Computed values

| crystal | space group | functional | calculated energy gap [eV] | experiment |
|---|---|---|---|---|
| monoclinic TiNb2Te4 | C2/m, monoclinic | HSE06 | 0.0 | - |
| tetragonal BaMn2As2 | I4/mmm, tetragonal | GW (G0W0@r2SCAN) | 0.7 | band gap 0.86 eV (single crystal, infrared transmission) |
| trigonal MgMn2O8 | P-3m1, trigonal | HSE06 | 2.7 | - |
| trigonal InPuVCl6 | P-31c, trigonal | r2SCAN+U | 1.5 | - |